First-principles data

NpCuPO [P4/nmm], +1.6% uniaxial strain along [001] by PBEsol => length of lattice vector a 3.700 angstrom, unit-cell edge length c 8.187 angstrom, calculated density 10.30 g/cm^3, mean nearest-neighbour distance 2.308 angstrom, shortest O nearest-neighbour distance 2.270 angstrom, d_max from O to its first coordination shell 2.270 angstrom; vs expt.: unstrained NpCuPO (P4/nmm): a = 3.773, c = 8.189 Å (100 K, diffraction)
Ir5Au [Cmmm], +2% equibiaxial strain in (100) by r2SCAN => length of lattice vector a 3.816 angstrom, unit-cell parameter b 12.02 angstrom, unit-cell edge length c 3.958 angstrom, calculated density 21.19 g/cm^3, mean nearest-neighbour distance 2.688 angstrom, shortest Au nearest-neighbour distance 2.749 angstrom
Hf3Nb3Pt2 [Pmm2] by r2SCAN => length of lattice vector a 5.214 angstrom, unit-cell parameter b 5.331 angstrom, unit-cell edge length c 5.265 angstrom, calculated density 13.67 g/cm^3, mean nearest-neighbour distance 2.695 angstrom, shortest Nb nearest-neighbour distance 2.601 angstrom
TiCo [Pnma] by PBEsol => length of lattice vector a 5.205 angstrom, unit-cell parameter b 4.059 angstrom, unit-cell edge length c 4.840 angstrom, calculated density 6.939 g/cm^3, mean nearest-neighbour distance 2.364 angstrom
ordered Ga0.625Al0.375P0.75As0.25 [Cm] by r2SCAN => length of lattice vector a 12.92 angstrom, unit-cell parameter b 3.897 angstrom, unit-cell edge length c 13.50 angstrom, calculated density 3.796 g/cm^3, mean nearest-neighbour distance 2.374 angstrom, angle between the a and c axes of the conventional cell 100.0 °
MgMnAu2 [Fm-3m] by PBEsol => length of lattice vector a 6.390 angstrom, calculated density 12.05 g/cm^3, mean nearest-neighbour distance 2.767 angstrom
Au5AgSb [P4/mmm] by r2SCAN => length of lattice vector a 4.088 angstrom, unit-cell edge length c 8.254 angstrom, calculated density 14.62 g/cm^3, mean nearest-neighbour distance 2.879 angstrom, shortest Sb nearest-neighbour distance 2.875 angstrom, d_max from Sb to its first coordination shell 2.875 angstrom
ordered Rb0.5K0.5CO [Cmcm] by HSE06 => length of lattice vector a 5.764 angstrom, unit-cell parameter b 12.96 angstrom, unit-cell edge length c 5.754 angstrom, calculated density 2.790 g/cm^3, mean nearest-neighbour distance 1.750 angstrom, shortest O nearest-neighbour distance 1.297 angstrom
alpha-V2O5 by HSE06+D3 => length of lattice vector a 3.539 angstrom, unit-cell parameter b 11.39 angstrom, unit-cell edge length c 4.497 angstrom, calculated density 3.330 g/cm^3, mean nearest-neighbour distance 1.679 angstrom; vs expt.: a = 3.562 Å (12 K, X-ray powder diffraction, on the paper's own axes), density = 3.36 g/cm³ (shcherbinaite, synthetic)
Na2Hg2CaBi2 [R-3m], +1% equibiaxial strain in (0001) by r2SCAN => length of lattice vector a 5.278 angstrom, unit-cell edge length c 26.47 angstrom, calculated density 7.062 g/cm^3, mean nearest-neighbour distance 3.208 angstrom, shortest Bi nearest-neighbour distance 3.125 angstrom, d_max from Bi to its first coordination shell 3.659 angstrom
Ba4Hf3O10 [I4/mmm] by r2SCAN => length of lattice vector a 4.162 angstrom, unit-cell edge length c 30.10 angstrom, calculated density 7.930 g/cm^3, mean nearest-neighbour distance 2.247 angstrom
Zr3AlS [Cmcm] by r2SCAN => length of lattice vector a 3.527 angstrom, unit-cell parameter b 12.13 angstrom, unit-cell edge length c 9.426 angstrom, calculated density 5.478 g/cm^3, mean nearest-neighbour distance 2.572 angstrom
Sr2Ni6Sn [C2/m], +1% uniaxial strain along [100] by r2SCAN => length of lattice vector a 9.643 angstrom, unit-cell parameter b 5.576 angstrom, unit-cell edge length c 5.839 angstrom, calculated density 7.081 g/cm^3, mean nearest-neighbour distance 2.521 angstrom, shortest Ni nearest-neighbour distance 2.344 angstrom
W2MoSi5C8 [R3m] by r2SCAN => length of lattice vector a 3.098 angstrom, unit-cell edge length c 65.33 angstrom, calculated density 6.424 g/cm^3, mean nearest-neighbour distance 1.917 angstrom
La4Ti3O12 [R-3] by r2SCAN => length of lattice vector a 5.565 angstrom, unit-cell edge length c 26.20 angstrom, calculated density 6.317 g/cm^3, mean nearest-neighbour distance 2.024 angstrom, shortest Ti nearest-neighbour distance 1.870 angstrom, d_max from Ti to its first coordination shell 2.097 angstrom; vs expt.: a = 5.551, c = 26.178 Å (12R)
Pd [Fm-3m] by PBEsol => length of lattice vector a 3.878 angstrom, calculated density 12.12 g/cm^3, mean nearest-neighbour distance 2.742 angstrom; vs expt.: a = 3.89 Å (fcc, 298 K), density = 12 g/cm³ (near STP)
TiPtS2Te2 [P2/m] by r2SCAN+D3(BJ) => length of lattice vector a 6.177 angstrom, unit-cell parameter b 3.596 angstrom, unit-cell edge length c 6.526 angstrom, calculated density 6.610 g/cm^3, mean nearest-neighbour distance 2.512 angstrom, angle between the a and c axes of the conventional cell 103.0 °
C14H24Si2 [C2/m] by HSE06+D3 => length of lattice vector a 13.92 angstrom, unit-cell parameter b 10.51 angstrom, calculated density 1.057 g/cm^3, mean nearest-neighbour distance 1.133 angstrom, angle between the a and c axes of the conventional cell 107.1 °; vs expt.: a = 14.083, b = 10.649, c = 5.723 Å (single crystal, 173 K, single-crystal X-ray diffraction, on the paper's own axes)
Hg7Se5Te2 [R3m], +1.5% equibiaxial strain in (0001) by r2SCAN => length of lattice vector a 4.526 angstrom, unit-cell edge length c 75.44 angstrom, calculated density 7.645 g/cm^3, mean nearest-neighbour distance 2.710 angstrom, shortest Te nearest-neighbour distance 2.810 angstrom, d_max from Te to its first coordination shell 2.847 angstrom
InSb3STe5 [Cm] by r2SCAN+rVV10 => length of lattice vector a 20.39 angstrom, unit-cell parameter b 4.193 angstrom, unit-cell edge length c 7.357 angstrom, calculated density 6.111 g/cm^3, mean nearest-neighbour distance 2.861 angstrom, angle between the a and c axes of the conventional cell 96.25 °
AuSn2Bi [P21/m] by PBEsol => length of lattice vector a 4.174 angstrom, unit-cell parameter b 8.543 angstrom, unit-cell edge length c 5.904 angstrom, calculated density 10.72 g/cm^3, mean nearest-neighbour distance 2.961 angstrom, angle between the a and c axes of the conventional cell 108.7 °
ZrSnTe10 [Amm2], P = 6 GPa by r2SCAN+rVV10 => length of lattice vector a 12.33 angstrom, unit-cell parameter b 3.942 angstrom, unit-cell edge length c 14.39 angstrom, calculated density 7.056 g/cm^3, mean nearest-neighbour distance 2.943 angstrom, shortest Te nearest-neighbour distance 2.899 angstrom
Ni7AgIn4 [Imm2] by r2SCAN => length of lattice vector a 4.330 angstrom, unit-cell parameter b 10.56 angstrom, unit-cell edge length c 7.527 angstrom, calculated density 9.433 g/cm^3, mean nearest-neighbour distance 2.513 angstrom, shortest Ni nearest-neighbour distance 2.411 angstrom
Te3As4 [R-3m], -3% uniaxial strain along [0001] by r2SCAN+D3(BJ) => length of lattice vector a 3.990 angstrom, unit-cell edge length c 77.09 angstrom, calculated density 6.397 g/cm^3, mean nearest-neighbour distance 2.768 angstrom, shortest As nearest-neighbour distance 2.600 angstrom, d_max from As to its first coordination shell 2.958 angstrom
Ca2GeS4 [P21/m], +1.2% uniaxial strain along [001] by HSE06 => length of lattice vector a 6.545 angstrom, unit-cell parameter b 6.670 angstrom, unit-cell edge length c 7.831 angstrom, calculated density 2.865 g/cm^3, mean nearest-neighbour distance 2.381 angstrom, shortest Ca nearest-neighbour distance 2.826 angstrom; vs expt.: unstrained Ca2GeS4 (orthorhombic, Pnma): density = 2.66 g/cm³ (calculated from X-ray cell)
HfZr2Co9 [R-3m], -1% biaxial strain in the (0001) plane by r2SCAN => length of lattice vector a 4.678 angstrom, unit-cell edge length c 23.67 angstrom, calculated density 9.899 g/cm^3, mean nearest-neighbour distance 2.436 angstrom, shortest Hf nearest-neighbour distance 2.701 angstrom, d_max from Hf to its first coordination shell 3.257 angstrom
CaAt2 [P-3m1] by HSE06+D3 => length of lattice vector a 4.589 angstrom, unit-cell edge length c 7.374 angstrom, calculated density 5.681 g/cm^3, mean nearest-neighbour distance 3.234 angstrom
Pb4MgSe2Te3 [I4mm] by r2SCAN => length of lattice vector a 4.467 angstrom, unit-cell edge length c 31.41 angstrom, calculated density 7.387 g/cm^3, mean nearest-neighbour distance 3.004 angstrom
C10H8BCl2N2 [P-1] by rVV10 => length of lattice vector a 6.875 angstrom, unit-cell parameter b 8.618 angstrom, unit-cell edge length c 9.241 angstrom, calculated density 1.586 g/cm^3, mean nearest-neighbour distance 1.229 angstrom; vs expt.: a = 6.899, b = 8.749, c = 9.278 Å (100 K, X-ray diffraction, on the paper's own axes)
C16H10ZnN4O2 [P-1] by HSE06+D3 => length of lattice vector a 3.878 angstrom, unit-cell parameter b 8.404 angstrom, unit-cell edge length c 10.43 angstrom, calculated density 1.786 g/cm^3, mean nearest-neighbour distance 1.195 angstrom, shortest H nearest-neighbour distance 1.081 angstrom
NaNdO2 [R-3m], at 3 GPa by PBEsol => length of lattice vector a 3.476 angstrom, unit-cell edge length c 16.20 angstrom, calculated density 5.854 g/cm^3, mean nearest-neighbour distance 2.378 angstrom, shortest O nearest-neighbour distance 2.334 angstrom, d_max from O to its first coordination shell 2.511 angstrom
Ba2CaAu [Pmmn] by r2SCAN (remark: doubtful) => length of lattice vector a 4.256 angstrom